Simulation summary

- Ge (germanium): rev-vdW-DF2 (remark: without LO-TO splitting) top zone-centre optical mode 264 cm-1 [expt.: highest zone-centre phonon 301 cm⁻¹ (Raman spectroscopy)]
- Al4P3As (Amm2): DFT-r2SCAN (remark: without LO-TO splitting) top zone-centre optical mode 432 cm-1
- WTiC2 (P3m1): DFT-PBE formation energy 0.05 eV per atom
- cubic perovskite potassium trifluoronickelate, +0.75% biaxial strain in the (001) plane: DFT-PBEsol (remark: not the ground state) magnetic moment 0.40 μB/atom
- Li2CrO3 (C2/c): PBE+U volume per atom 10.3 A^3/atom
- hexagonal TiMn2 (#194): DFT-PBE volume per atom 12.6 A^3/atom [expt.: volume 13.38 Å³/atom (diffraction)]
- cubic K2NiF6 (dipotassium hexafluoronickelate) (#225), on the lattice of Rb2NiF6: DFT-PBE (remark: doubtful) effective mass of electrons 3.60 m_e
- tetragonal ordered Hf0.5Zr0.5N (#123), -2% uniaxial strain along [100]: DFT-r2SCAN lowest ω_opt(Γ) (< 0 if imaginary) 176.1 cm-1
- YBiCr2O6 (R3), +1.2% biaxial strain in the (0001) plane: MACE-MPA-0 (machine-learned potential) volume per atom 13.0 A^3/atom
- monoclinic IrPt3Si4 (#6), -1% uniaxial strain along [001]: PET-OMat-S (machine-learned potential) volume per atom 15.0 A^3/atom
- NaTiS2 (R-3m): PET-OMat-S (machine-learned potential) lowest ω_opt(Γ) (< 0 if imaginary) 145.8 cm-1
- tetragonal Sn2BiTaO6 (#87): DFT (LDA) calculated smallest valence-to-conduction band gap at the same k-point 1.672 eV
- rhombohedral Ge2SiN4 (#160), +0.75% biaxial strain in the (0001) plane: PBE+D3 harmonic average of the effective mass of holes over crystal directions 0.710 m_e
- hexagonal Mo3C2 (#194): DFT-PBEsol electronic DOS in a window of about ±0.2 eV centered on the Fermi energy 0.582 states/eV per atom
- HfMo5CN5 (P3m1): DFT-PBE volume per atom 10.4 A^3/atom
- B2 ScAg (Pm-3m): PET-OMAD-S (machine-learned potential) Hill-averaged shear modulus G_H 32.17 GPa, Hill-averaged Young's modulus 85.75 GPa, elastic stiffness c11 107.4 GPa, elastic stiffness c12 74.55 GPa, elastic stiffness c44 50.31 GPa, ν_VRH 0.333
- orthorhombic ordered CdS0.5Se0.5 (#26): DFT-HSE06 calculated band-gap energy 1.91 eV
- wurtzite GaN (P63mc), +2.4% biaxial strain in the (11-20) plane: DFT-PBE unit-cell edge length a 3.267 angstrom, unit cell dimension c 5.370 angstrom, calculated density 5.705 g cm⁻³, mean distance to the closest neighbouring atom 1.982 angstrom, minimum distance from Ga to its nearest neighbors 1.982 angstrom, maximum first-shell bond length around gallium 2.012 angstrom [expt.: GaN (wurtzite, P63mc): a = 3.189, c = 5.186 Å (single crystal, 5e+19 carriers per cm³, 298 K, platelets grown at high pressure, high free-electron concentration, X-ray diffraction); unstrained GaN (wurtzite, P63mc): density 6.15 g/cm³ (300 K)]
- SnO (tin(II) oxide), atomically thin sheet, +4% uniaxial strain along a shortest lattice vector, other dimensions held: DFT-PBEsol strain energy E_s 5.682 meV per atom, uniaxial stress (tension positive) 1.388 N/m
- monoclinic Cs2Ge2Cl3Br3 (#8), at 2 GPa: PET-OMat-S (machine-learned potential) volume per atom 31.7 A^3/atom
- monoclinic CuNiAs2O7 (#4): DFT-r2SCAN maximum spin magnetic moment on a single atom 1.700 μB
- TiS2 (titanium disulphide), atomically thin sheet, on the lattice of SnS2: DFT-PBEsol calculated band-gap energy 0.59 eV
- Sr2HfZrO6 (P4/mmm), at 5 GPa: WC effective mass of electrons 0.46 m_e
- orthorhombic Ru5Si3 (#55): PET-OMat-S (machine-learned potential) volume per atom 13.1 A^3/atom
- orthorhombic Co2TiO5 (#63): DFT-r2SCAN magnetic moment 0.00 μB/atom
- Bi3AsSe6, atomically thin sheet: DFT-PBE harmonic average of the effective mass of holes over crystal directions 0.901 m_e
- tetragonal InGa2N2Sb (#119): DFT-PBEsol calculated density 6.333 g cm⁻³, mean distance to the closest neighbouring atom 2.150 angstrom, unit-cell edge length a 3.563 angstrom, unit cell dimension c 16.69 angstrom, mean bond length between the N site and its 4 nearest neighbours 2.105 angstrom
- trigonal La2YLuO6 (#156), P3m1 order with 20% unlike pairs: DFT-PBE unit-cell edge length a 3.794 angstrom, unit cell dimension c 11.94 angstrom, calculated density 7.114 g cm⁻³, mean distance to the closest neighbouring atom 2.337 angstrom
- orthorhombic NbRuCuAl (#47): DFT (LDA) electronic DOS in a window of about ±0.2 eV centered on the Fermi energy 0.523 states/eV per atom, Fermi velocity averaged over the Fermi surface 5.055 10⁵ m/s
- K2MnS2 (Ibam), -1.6% uniaxial strain along [100]: DFT-PBEsol calculated band-gap energy 0.75 eV
- trigonal TaAlN2 (#164): MACE-MPA-0 (machine-learned potential) formation energy -0.96 eV per atom
- SnSe2 (stannic selenide), atomically thin sheet, +2.4% uniaxial strain in its plane, at right angles to a shortest lattice vector: DFT-PBE electron affinity 5.37 eV